Computed values

formula; space group; system; measured; theory; remark; result
Pt3Si8Ti5; Pm; -; -; PET-OMAD-S (machine-learned potential); -; B0 142 GPa
β-SnSe; Cmcm; -1% uniaxial strain along [100]; unstrained SnSe (orthorhombic, Pnma): density = 6.179 g/cm³ (300 K); rev-vdW-DF2; -; "unit-cell parameter a 4.222 angstrom; unit-cell edge length b 11.76 angstrom; cell length c 4.297 angstrom; calculated density 6.152 g/cc; mean nearest-neighbor separation 2.744 angstrom; smallest first-neighbour distance of selenium 2.744 angstrom"
Pt2RbS3; R-3m; -; -; DFT (r2SCAN); -; "calculated density 6.468 g/cc; mean nearest-neighbor separation 2.531 angstrom; unit-cell parameter a 7.099 angstrom; cell length c 20.18 angstrom; Rb-site bond length averaged over the 6 nearest neighbours 3.466 angstrom"
O6Pb2ScTa; Amm2; -; O6Pb2ScTa (Fm-3m): highest zone-centre phonon = 823 cm⁻¹ (single crystal, Raman scattering); SevenNet-0 (machine-learned potential); without LO-TO splitting; top zone-centre optical mode 722 cm^-1
akimotoite (MgSiO3); R-3; +3% biaxial strain in the (0001) plane, other dimensions held; -; rigid-ion Morse (force field); -; "total energy per atom referenced to zero strain 23.05 meV atom⁻¹; mean in-plane stress σ∥ (positive = tensile) 11.79 GPa"
Co5Ge3Ni3Si; P3m1; -; -; DFT (PBE); -; "DOS within ~0.4 eV of EF 0.810 states/eV per atom; degree of spin polarisation around EF -12.30 %; maximum site-projected spin moment 0.550 μ_B"
LaLiO7V2; I-4m2; uniaxial strain ε = +3% along [110]; -; DFT (r2SCAN); -; volume per atom 11.8 Å^3/atom
HfNbO4; P-4m2; -; -; MS2; -; computed band gap 0.00 eV
ordered Hf0.5Ti0.5Ge; Amm2; -; -; MACE-MPA-0 (machine-learned potential); doubtful; E_f -0.46 eV/atom
Al4N3P; P-43m; -; -; PET-OMat-S (machine-learned potential); -; E_f -0.97 eV/atom
NNb; P63mc; -; -; RPBE; -; "DOS within ~0.2 eV of EF 0.300 states/eV per atom; average electron speed at the Fermi level 3.147 10⁵ m/s"
As2Br3Ca6Cl3; Pmmm; -; -; DFT (PBEsol); -; E_f -1.97 eV/atom
AlN; P63/mmc; +0.75% uniaxial strain along [11-20]; AlN (F-43m): highest zone-centre phonon = 646 cm⁻¹ (film, infrared spectroscopic ellipsometry); PET-MAD-S 1.6 (machine-learned potential); without LO-TO splitting; top zone-centre optical mode 780 cm^-1
GeO6Sb2; P-31m; -; -; DFT (PBEsol); -; B0 112 GPa
LaTiTaO6; Pna21; -1.5% biaxial strain in the (001) plane; -; DFT (PBE); doubtful; conduction-band effective mass 1.82 m_0
CaSrZr2O6; P4/mmm; -; -; DFT (PBE); -; "calculated density 4.696 g/cc; mean nearest-neighbor separation 2.244 angstrom; unit-cell parameter a 4.157 angstrom; cell length c 8.312 angstrom; shortest distance between zirconium and a neighbouring atom 2.059 angstrom"
Ba2O6TiZr; Fm-3m; -; -; RPBE; doubtful: it includes the strain energy of another functional's geometry; total-energy difference E − E_P4/mmm -11.19 meV atom⁻¹
TiZn2; P63/mmc; -; -; DFT (PBE); -; "DOS within ~0.4 eV of EF 0.671 states/eV per atom; degree of spin polarisation around EF -11.92 %; maximum site-projected spin moment 0.896 μ_B"
CoFe7; Im-3m; uniaxial strain ε = -2% along [110]; -; MACE-MPA-0 (machine-learned potential); -; volume per atom 11.7 Å^3/atom
Mg3Ni20P6; Fm-3m; -; a = 11.113 Å (C6Cr23 type); DFT (PBE); -; unit-cell parameter a 11.09 angstrom
ordered In1.5Ga0.5O3; R3; -; -; DFT (PBE); -; volume per atom 12.4 Å^3/atom
C4Ge4Si5Sn3; P3m1; -; -; DFT (PBEsol); -; DOS within ~0.4 eV of EF 0.200 states/eV per atom
ordered W0.75Mo0.25Se2; Imm2; -4.5% biaxial (010) strain at constant perpendicular cell length; -; GFN1-xTB (tight binding); -; computed band gap 0.94 eV
C2SiZr; P63mc; +2.4% biaxial (0001) strain at constant perpendicular cell length; -; DFT (PBE); -; computed band gap 0.97 eV
HfO8Si3; Cmmm; -; -; rSCAN; -; volume per atom 8.9 Å^3/atom
F7K3V; P4/mbm; -; -; DFT (r2SCAN); -; net magnetization 0.09 μ_B/atom
Al2BN3; P3m1; under an applied pressure of 6 GPa; -; mBJ; -; hole effective mass (harmonic mean over directions) 0.907 m_0
TaTi; Cmmm; -; -; PET-MAD-S 1.6 (machine-learned potential); doubtful: it relaxed to a cell whose proportions differ from the given one's by over 8%; volume per atom 17.6 Å^3/atom
2H delafossite CuInO2; -; shear strain of +2.4% between the [11-20] and [0001] directions; unstrained CuInO2 (3-layer polytype, R-3m): highest zone-centre phonon = 678 cm⁻¹ (powder, Raman); DFT (PBE); without LO-TO splitting; top zone-centre optical mode 676 cm^-1
LaLuO3; P3m1; under biaxial strain of -1.6% in the (0001) plane; -; SevenNet-0 (machine-learned potential); -; volume per atom 14.5 Å^3/atom
BaCaZr2O6; P4/mmm; on the lattice of BaSrZr2O6; -; DFT (PBEsol); -; "elastic tensor component C33 317.3 GPa; elastic tensor component C44 50.99 GPa"
PtSe8Sn3; C2/m; +1% biaxial (001) strain at constant perpendicular cell length; -; HSE06@PBE; -; computed band gap 0.93 eV